Q: What does MACE-MPA-0 (machine-learned potential) give for AgTaO3 (silver tantalate) [R-3c]?
A: The mean atomic volume is 12.5 A^3/atom.
As measured, AgTaO3 (R3c) has a volume of 12.10 Å³/atom (diffraction).

Task: estimate the DFT (PBE) result for the Co-Pd-Ni compound CoPd2Ni2 [R3m].
Answer: total magnetic moment per atom 0.75 μ_B/atom